Simulation summary

According to G₀W₀@r²SCAN, thenardite-type cadmium orthosilicate has a calculated smallest vertical QP gap minus fundamental QP gap (G₀W₀ without e–h interaction) of 0.14 eV.

At the DFT (r2SCAN) level, the (011) surface plane of ordered Na0.5Li0.5AgGe in Imm2, orthorhombic (remark: on the LiGe side of (011), next to Ge and Li) shows a DFT-r2SCAN reaction barrier for H2 dissociation starting from the free molecule and clean surface of 0.69 eV, a ΔE‡_diss(H2*, r²SCAN) of 0.76 eV and a r2SCAN transition-state energy for H2 dissociation of 0.69 eV.

At the DFT (r2SCAN) level, Ba16RhZr3Ti12O48 in R3m shows a bulk modulus B0 of 134 GPa.

At the DFT (r2SCAN) level, the (130) surface of W3NiB3 in Cmcm shows a r2SCAN molecular adsorption energy of H2O of -0.85 eV.

According to DFT (r2SCAN), Mg6Cu16Si7 in Fm-3m, cubic has a r²SCAN adsorption energy of S of -2.06 eV and a r²SCAN adsorption energy difference ΔE_H* − ΔE_S* of 1.70 eV.

At the the study of a defect (r²SCAN, against HSE06's band edges) level, Pt on Ga's site in InGa3N4 in Cm shows a ΔEf of the defect at midgap under optimal growth conditions for its formation of 6.09 eV and a mid-gap defect formation energy minimised over sites and allowed chemical potentials of 6.00 eV.

At the DFT (r2SCAN) level, Li2ZnSnSe4 in Pc shows a magnetic moment of 0.0 μB/atom.

At the band alignment in G0W0 (on r²SCAN's bands) level, the (100) surface of Cd5OS4 in I-4m2 shows a G₀W₀ ionisation potential (IP) of 7.10 eV and an electron affinity χ of the lowest-energy surface from G_0W_0 of 5.16 eV.

At the vdW-DF3-opt2 level, Y3C in P-3m1, trigonal shows a formation energy of -0.2 eV atom⁻¹.

At the DFT (r2SCAN) level, Ca2RhZn6 in P-3m1, trigonal shows a bulk modulus B0 of 71 GPa.

According to RPBE, the (112) surface plane of PrMg6Si2 in P4/mmm, tetragonal (remark: on (112), N next to Mg and Pr, H to Pr and Si) has a DFT-RPBE NH3 dissociation barrier starting from the gas-phase molecule of 0.60 eV, a dissociation barrier of adsorbed NH3 (RPBE) of 1.22 eV and a transition-state energy ETS for dissociative adsorption of NH3 with the RPBE functional of 0.6 eV.

At the an estimate of Ce³⁺'s light (r²SCAN+U ΔSCF and a learned potential's force constants, scaled to measurement) level, CaAl2O4 in P21/m shows an estimated Ce³⁺ 5d→4f emission energy of 3.04 eV.

At the r²SCANh level, Ti15WS32 in R-3m, rhombohedral (no spin) shows a formation energy of -1.5 eV atom⁻¹.

At the r²SCANh level, Ca23GaSn4O32 in Cm, monoclinic shows a calculated energy gap of 1.4 eV.

At the DFT (PBEsol) level, PaSc3 in P-6m2 (remark: the magnetic order is undecided) shows a maximum magnetic moment on an individual atom of 0.28 Bohr magnetons, a magnetisation μ0M of 0.08 T, an unsigned degree of spin polarisation at EF of 4 % and a FM stabilisation energy against the most favourable competing order of 2 meV per magnetic atom.

At the r²SCAN+rVV10 level, Sr2NdRuO6 in C2/m, monoclinic shows an electron effective mass of 0.91 m_e.

At the DFT (r2SCAN) level, YHf15Ti16Al16 in P-3m1 shows a D_calc of 7.49 g/cm^3, a decomposition energy (negative if stable) of 37 meV/atom, an energy of cohesion of 5.16 eV atom⁻¹ and a Fermi-level density of states of 0.83 per eV per atom.

According to DFT (r2SCAN), NdZn11 in I41/amd has a D_calc of 7.71 g/cm^3, a decomposition energy (negative if stable) of -5 meV/atom and a Fermi-level density of states of 0.22 per eV per atom.

According to DFT (r2SCAN), a neutral Al vacancy in CaAg2Al3 in P6/mmm (Al-rich) has a formation enthalpy of 1.2 eV.

According to r²SCAN+rVV10, the (221) surface plane of La5Pb2As in Pbam, orthorhombic (remark: perhaps lowered by a distortion) has a surface energy per unit area of 0.9 J m-2.

According to r²SCAN+rVV10, Ta4C3 in R3m, rhombohedral has a D_calc of 14.75 g/cm^3, a decomposition energy (negative if stable) of 59 meV/atom, an energy of cohesion of 8.75 eV atom⁻¹ and a Fermi-level density of states of 0.19 per eV per atom.

According to DFT (r2SCAN), Sc3Rh4Si4 in Immm has a D_calc of 6.40 g/cm^3, a decomposition energy (negative if stable) of 49 meV/atom, an energy of cohesion of 5.86 eV atom⁻¹ and a Fermi-level density of states of 0.44 per eV per atom.

At the r²SCAN+rVV10 level, PbSn2Te3 in P-3m1, trigonal shows a shear modulus of 31 GPa and a modulus of elasticity of 76 GPa.

At the r²SCAN+rVV10 level, LiYbSb in Pnma, orthorhombic shows an average volume per atom of 23 Å³ per atom.